Simulation summary

Q: What does PBEsol give for hexagonal Y-Sc-Mg compound Y4Sc3Mg (P-6m2, no. 187)?
A: The atomic volume is 27.3 Å³/atom.

Q: What does r2SCAN give for trigonal Sc2PdB3C3Bi (P3, no. 143)?
A: The atomic volume is 13.8 Å³/atom.

Task: estimate the r2SCAN result for tetragonal lithium lutetium fluoride LiLuF4 (P4/nbm, no. 125).
Answer: atomic volume 11.3 Å³/atom

Q: What does r2SCAN give for cubic yttrium zirconium oxide Y3ZrO (Pm-3m, no. 221)?
A: The atomic volume is 22.8 Å³/atom.

Q: What does r2SCAN give for orthorhombic strontium gadolinium oxide SrGd2O4 (Pnma, no. 62)?
A: The atomic volume is 15.1 Å³/atom.
Measurements on SrGd2O4 (Pnma) find a volume of 15.12 Å³/atom (diffraction).

Q: What does r2SCAN give for Mg2Pt3O8 (R-3m)?
A: The atomic volume is 11.8 Å³/atom.

Q: What does HSE06 give for rhombohedral IrBO3 (R-3c, no. 167)?
A: The atomic volume is 9.1 Å³/atom.

Task: estimate the r2SCAN result for orthorhombic SiBO2N (Ima2, no. 46).
Answer: atomic volume 14.1 Å³/atom

Task: estimate the r2SCAN result for tetragonal CaHg3BrF (P4/nmm, no. 129).
Answer: atomic volume 25.1 Å³/atom

Task: estimate the r2SCAN result for Y2SeS2 (P-3m1).
Answer: atomic volume 24.6 Å³/atom

Task: estimate the r2SCAN result for Hf5Al3N (P63/mcm).
Answer: atomic volume 17.6 Å³/atom

Task: estimate the r2SCAN+rVV10 result for orthorhombic Na-Sn-Bi compound Na3SnBi2 (Imma, no. 74).
Answer: atomic volume 27.5 Å³/atom

Task: estimate the r2SCAN result for NiMn3N4 (I4/mmm).
Answer: atomic volume 9.0 Å³/atom

Task: estimate the r2SCAN result for cubic cesium gold chloride Cs4AuCl3 (Im-3m, no. 229).
Answer: atomic volume 36.7 Å³/atom

Q: What does r2SCAN give for Hf3TaC4 (R-3m)?
A: The atomic volume is 12.1 Å³/atom.

Q: What does r2SCAN+rVV10 give for BaZrPo3 (Pnma)?
A: The atomic volume is 35.9 Å³/atom.

Q: What does r2SCAN+rVV10 give for tetragonal strontium calcium lead selenide SrCaPbSe3 (I4mm, no. 107)?
A: The atomic volume is 28.6 Å³/atom.

Task: estimate the r2SCAN+rVV10 result for orthorhombic yttrium platinum sulfide Y4PtS2 (Cmcm, no. 63).
Answer: atomic volume 23.6 Å³/atom

Q: What does r2SCAN+rVV10 give for tetragonal Ba-Mg-Bi compound BaMgBi2 (I4/mmm, no. 139)?
A: The atomic volume is 34.0 Å³/atom.

Task: estimate the r2SCANh result for Na3Ag2AuS3 (Fddd).
Answer: atomic volume 23.0 Å³/atom

Task: estimate the r2SCAN+rVV10 result for HgPtTe2Cl2 (P3121).
Answer: atomic volume 27.1 Å³/atom

Q: What does r2SCAN+rVV10 give for cubic Sn3As3P (I2_13, no. 199)?
A: The atomic volume is 26.8 Å³/atom.

Task: estimate the r2SCAN result for Nb3Tc4Ga2 (I4/mmm).
Answer: atomic volume 15.4 Å³/atom

Task: estimate the PBEsol result for monoclinic cesium copper oxide Cs3Cu5O4 (C2/m, no. 12).
Answer: atomic volume 24.5 Å³/atom
In the lab, Cs3Cu5O4 (P21/c) shows a volume of 23.04 Å³/atom (diffraction).